AgZn2AlSe4 in I-42m, no. 121 | PBEsol | second-order elastic constant C13: 54.19 GPa | second-order elastic constant C33: 82.12 GPa | second-order elastic constant C44: 32.02 GPa | Voigt-Reuss-Hill Poisson ratio ν_VRH: 0.336 | aggregate compressional wave velocity VP: 4.276 km s⁻¹ | speed of sound (shear waves, polycrystal): 2.127 km s⁻¹
Rb3IrO4 in I4/mmm, no. 139 | PBEsol | bulk modulus B: 36 GPa
Cd2ZnSe3 in Imm2, no. 44, Br_Se defect (next to 2 Cd and 2 Zn), 1-in-15 replacement | r2SCAN | computed max. energy gap near EF: 1.174 eV | computed gap between the highest occupied and lowest unoccupied levels: 0.000 eV; vs experiment: undoped Cd2ZnSe3 (alloy, P63mc): band gap 1.99 eV (295 K, photoluminescence)
Ca2AlGa7 in C222, no. 21 | LDA (remark: doubtful: it includes the strain energy of another functional's geometry) | formation energy per atom: -0.4 eV/atom
AlVO4 in P2/c, neutral Li interstitial, 24-atom cell, from the pure elements | r2SCAN | E_form: -1.9 eV
Pt3NiSe8 in R-3m, no. 166, Cl_Se defect (next to 3 Pt), 1-in-32 replacement | r2SCAN | mean density of states in a window of roughly ±0.4 eV centred on EF: 0.249 states/eV per atom
Pd8InSn2 in Immm, no. 71 | HSEsol | computed band gap Eg: 0.0 eV
Zn3PbSe4 in Pm-3m, no. 221 | r2SCAN | volume: 22 Å^3/atom
Ca2Pb4Se3S3 in Pmmm | LAK | volume: 28 Å^3/atom
Ir2Ni5Ga(110) slab in Fmmm, no. 69, 8.3 Å thick film | HSE12s | mean density of states in a window of roughly ±0.2 eV centred on EF: 0.566 states/eV per atom
Cu2Ag2TiTe4 in C2, no. 5 | revPBE0 (remark: doubtful: it includes the strain energy of another functional's geometry) | ΔH_mix relative to Cu4TiTe4 (I-42m) and Ag4TiTe4 (I-42m): 2.580 meV/atom
CeH2P2O6 in P-3m1, sheet, 1 layer | LDA | EA: 5.5 eV
Mo6AgSe8 Chevrel phase, Ag_Se^0 defect (next to 1 Ag and 3 Mo), 30 atoms per supercell | HSE06 | mean density of states in a window of roughly ±0.4 eV centred on EF: 0.422 states/eV per atom
ZnCu2Ag12 in Immm | vdW-DF3-opt1 (remark: doubtful: it includes the strain energy of another functional's geometry) | ΔH_mix relative to CuAg4 (Immm) and ZnAg4 (Immm): -3.454 meV/atom
Pt2PdNi4(11-20) slab in R3m, no. 160, 4.0 Å thick film | PBEsol | magnetic moment per atom: 0.7 μB per atom
Ag4Fe2Sn2Se7S in Pm, no. 6 | PBEsol (remark: not the ground state) | volume: 25 Å^3/atom
ZrTiSe4 in P2/m, Ce substituting for Zr, 1 in 4 | rVV10 | energy of substitution: -0.3 eV
Sc4Rh2NiGa in R-3m, no. 166, Hf_Sc defect (next to 1 Ga, 3 Ni, 4 Rh and 6 Sc), 1-in-16 replacement | r2SCAN | mean density of states in a window of roughly ±0.4 eV centred on EF: 0.554 states/eV per atom
Ca2NI in P63/mmc, no. 194, La_Ca defect, 1-in-16 replacement | r²SCAN+D3(BJ)-ATM (remark: doubtful) | net spin magnetisation per cell: 0.333 Bohr magnetons | highest spin magnetic moment among all atomic sites: 0.029 Bohr magnetons
SrZn2Sb2O8 in P-3, no. 147 | optB88-vdW | me*: 0.38 mₑ
Sr2Pt4Zn3Al in P-4m2 | PBEsol | mean density of states in a window of roughly ±0.4 eV centred on EF: 0.347 states/eV per atom
Sr5Ga2(001) slab in C2/c, no. 15, 8.1 Å thick film | LDA (remark: doubtful: it includes the strain energy of another functional's geometry) | surface energy per unit area: 0.7 J/m^2
PdAuSnBi in P3m1, no. 156 | BLYP (remark: doubtful: it includes the strain energy of another functional's geometry) | formation energy per atom: -0.1 eV/atom
LiOsF6 in R-3, no. 148 | mBEEF | highest spin magnetic moment among all atomic sites: 2.261 Bohr magnetons
Mg3Zn4O7 in Imm2, no. 44, V_Zn^0 defect (site 2 of 2), 28 atoms per supercell | r²SCAN+D3(BJ)-ATM | computed max. energy gap near EF: 1.834 eV | computed gap between the highest occupied and lowest unoccupied levels: 0.025 eV
Y2Sc3SiTe5 in C2/m, no. 12 | BEEF-vdW | mean density of states in a window of roughly ±0.4 eV centred on EF: 0.319 states/eV per atom
Al5PSb4 in I-4 | PBEsol (remark: doubtful) | me*: 0.33 mₑ
InGa3Al3Sb7 in P1, no. 1, V_Al^0 defect (site 3 of 3), 28-atom simulation cell, with respect to the elemental phases | LDA (remark: doubtful) | E_form: 2.3 eV
La2AuGe(110) slab in Fm-3m, no. 225, 10.5 Å thick film | PET-OMat-S (machine-learned potential) | surface energy per unit area: 0.6 J/m^2
MnSn2 in I4/mcm, no. 140, Lu_Sn defect, 1-in-16 replacement | PBEsol (remark: doubtful) | energy of substitution: -0.7 eV
Hf3W3C4Si2 in P3m1, no. 156 | PBEsol | mean density of states in a window of roughly ±0.4 eV centred on EF: 0.425 states/eV per atom
Mn2TiSe4(010) slab in Cm, no. 8, 5.2 Å thick film | PBEsol | mean density of states in a window of roughly ±0.2 eV centred on EF: 0.468 states/eV per atom | spin polarization around the Fermi energy: -24.16 % | highest spin magnetic moment among all atomic sites: 3.544 Bohr magnetons